Within HSE06 hybrid DFT, Bi8Mg4EuSr3 [Amm2] is found to have a calculated VBM–CBM gap of 0.00 eV.
The (110) face of baddeleyite (zirconia) (7.3 Å slab) was studied in optB88-vdW, where its calculated VBM–CBM gap equals 3.92 eV. As measured, bulk ZrO2 (P21/c) has a band gap of 5.5 eV.
A film, in (101) orientation, of Al2Rh3W (t_film ≈ 11 Å, surface ∥ parent {301}_tet, Co replacing the outermost Al) was studied in HSE06 hybrid DFT, where its calculated VBM–CBM gap equals 0.00 eV.
A (101) film of Pt4Au (about 10 Å thick ({531} on the underlying cubic axes), with Cu for the outermost Pt) was studied in HSE06 hybrid DFT, where its calculated VBM–CBM gap equals 0.00 eV.